First-principles data

Ba₂TiSnO₆ (Fm3̄m) (at 3 GPa) was studied in PBEsol (remark: without LO-TO splitting), where its top optical phonon equals 772 cm⁻¹.

Within HSE06, monoclinic WO₃ (P2₁/c) is found to have a volume of 13.8 Å³ per atom. Experiment gives WO3 (P21/c) a volume of 13.22 Å³/atom (diffraction).

FrPtO₂ (Cmcm) was studied in PBEsol, where its volume equals 25.4 Å³ per atom.

SrGa₂B₂N (I4/mmm) was studied in TM, where its energy of formation equals -0.39 eV per atom.